Computed values

Compound  Symmetry  System  Method  Remark  Result  experiment
Hf2Ti3Si4  P21/c  -  DFT-r2SCAN  -  rigidity modulus 110 GPa; Young's modulus E 268 GPa  -
Sc3TiN4  Cmmm  (201) surface  DFT-r2SCAN  on (201), next to N and Sc  E_a(H2* dissociation, r2SCAN) 0.64 eV; H2 dissociation barrier starting from the gas-phase molecule at the r2SCAN level 0.535 eV; E_FS(H2 dissociation, adjacent fragments, r²SCAN) 0.43 eV; r2SCAN saddle-point energy for H2 dissociation 0.54 eV  -
GeSi2O6  C2  -  DFT-r2SCAN  -  mean specific surface energy of the Wulff polyhedron 0.97 J/m²; area fraction of the dominant facet family in the Wulff shape 50 %; equilibrium crystal shape (ECS) flatness 2.35; E_form (5 nm NP) -2.467 eV per atom  -
Lu2WO6  P2/c, no. 13  -  r²SCAN+rVV10  -  ρ_calc 9.85 g cm⁻³; ΔE vs. competing phases -59 meV/atom; E_coh 7.19 eV per atom  -
Zr15VSi16  Cm, no. 8  -  DFT-PBEsol  -  rigidity modulus 100 GPa; Young's modulus E 245 GPa  -
Ta5GaB2  I4/mcm, no. 140  (001) slab  the study of adsorption in BEEF-vdW (on RPBE's structures)  -  BEEF-vdW ensemble uncertainty in the H adsorption energy 0.07 eV  -
AgCd8Zn7Sn16Sb32  P-4, no. 81  -  r²SCAN+rVV10  -  magnetic moment 0.0 μ_B/atom  -
Sc4GeSe3  Pm-3m, no. 221  -  r²SCAN+rVV10  -  magnetic moment 0.0 μ_B/atom  -
Co4Ni3  P63/m  -  DFT-PBEsol  -  ρ_calc 9.41 g cm⁻³; ΔE vs. competing phases 16 meV/atom; N(E_F) 1.02 per eV per atom  -
TaNb6Au  Pm-3, no. 200  -  DFT-r2SCAN  -  V/N 18 A^3/atom  -
C14 HfAl2  -  (11-20) slab  DFT-r2SCAN  -  vacuum work function 4.3 eV  -
LaIr5Si2  Immm  -  DFT-r2SCAN  -  rigidity modulus 89 GPa; Young's modulus E 237 GPa  -
D022 WNi3  -  (101) slab, no spin  DFT-r2SCAN  -  surface formation energy 3.0 J/m²  -
RaCd15O16  Im-3m, no. 229  -  DFT-HSE06  -  V/N 14 A^3/atom  -
Li3BiSiO5  Pna21  -  DFT-r2SCAN  -  r2SCAN electronic dielectric constant 3.57  -
tristrontium magnesium disilicate  C2/c, no. 15  -  DFT-r2SCAN  -  E_f -3.3 eV per atom  Sr3MgSi2O8 (P21/c): formation enthalpy = -1058.9 kcal/mol (298 K)
In2SnTe  P4/nmm, no. 129  -  r²SCAN+rVV10  -  magnetic moment 0.0 μ_B/atom  -
CePd5As  R-3, no. 148  (10-11) slab  DFT-r2SCAN  -  surface formation energy 1.3 J/m²  -
D019 Ti3In  P6_3/mmc, no. 194  -  DFT-r2SCAN  -  E_f -0.2 eV per atom  -
lanthanum oxysulphate  C2/c, no. 15  -  PBEsol ΔSCF, scaled to measurement  -  estimated lowest 4f→5d absorption energy of Ce³⁺ 3.80 eV  -
La2MoO6  I4_1/acd, no. 142  -  DFT-r2SCAN  -  magnetic moment 0.0 μ_B/atom  -
CaBi2SnO6  R3, no. 146  -  the study of doping limits (r²SCAN, against HSE06's band edges)  -  E_pin(p-type) − E_VBM 1.34 eV; E_C − E_F at the n-type doping limit 1.87 eV  -
Mg2SiSe4  Pnma  -  DFT-r2SCAN  -  ρ_calc 3.97 g cm⁻³; ΔE vs. competing phases -18 meV/atom; E_coh 3.69 eV per atom  -
Ni3Ga7  Im-3m, no. 229  -  DFT-r2SCAN  -  magnetic moment 0.0 μ_B/atom  -